Computed values

[rev-vdW-DF2] GeBi4Te7 (P-3m1): a = 4.390 Å, cell parameter along the c axis = 23.95 Å, density = 7.487 g/cc, average nearest-neighbor distance ⟨d_NN⟩ = 3.081 Å [expt.: a = 4.36, c = 23.92 Å (powder XRD), density 7.61 g/cm³ (hexagonal)]
[r2SCAN] bct Sn (I4/mmm, tetragonal), uniaxial strain ∥ [100]: -2.4% (remark: doubtful): E_strain = 1.499 meV per atom
[r2SCAN] PdNiGe2 (Pmn21, orthorhombic), (001)-plane biaxial strain: +3.6%, cell clamped out of plane: computed band gap = 0.0 eV
[PET-OMat-S (machine-learned potential)] FeRhAl2 (Fm-3m, cubic): G_VRH = 102.8 GPa, isotropic Young's modulus in the Voigt–Reuss–Hill (VRH) scheme = 260.9 GPa, elastic stiffness coefficient c11 = 314.1 GPa, elastic stiffness coefficient c12 = 124.8 GPa, elastic stiffness coefficient c44 = 108.7 GPa, isotropic Poisson ratio (VRH) = 0.269
[LDA] NbReS2Se2 (P3m1, trigonal) (remark: doubtful: it includes the strain energy of another functional's geometry): heat of formation = -0.8 eV/atom
[HSE06@PBE] SnOS (P213): computed band gap = 0.8 eV
[EAM (force field)] L12 CuNi3: min. optical phonon freq. at Γ (imag. as negative) = 202.5 cm⁻¹
[B3LYP] GeSc2Te4 (Cccm) (remark: doubtful: it includes the strain energy of another functional's geometry): total energy with respect to the I-4m2-ordered phase = 4.240 meV per atom
[PBEsol] Pr2AuO4 (I4/mmm, tetragonal): density = 9.153 g/cc, average nearest-neighbor distance ⟨d_NN⟩ = 2.224 Å, a = 4.106 Å, cell parameter along the c axis = 11.68 Å, average nearest-neighbor distance at the 4-coordinate Pr site = 2.352 Å
[MACE-MPA-0 (machine-learned potential)] ScNbH2 (Pmmm, orthorhombic), under uniaxial strain of +2.4% in the [100] direction, other dimensions fixed: E_strain = 3.158 meV per atom, uniaxial stress (tension positive) = 3.509 GPa
[r2SCAN] SiGe2 (P3m1, trigonal): atomic volume = 22 Å^3/atom
[PBE] HfNb3O8 (Cmmm, orthorhombic) (remark: doubtful: it includes the strain energy of another functional's geometry): heat of formation = -2.7 eV/atom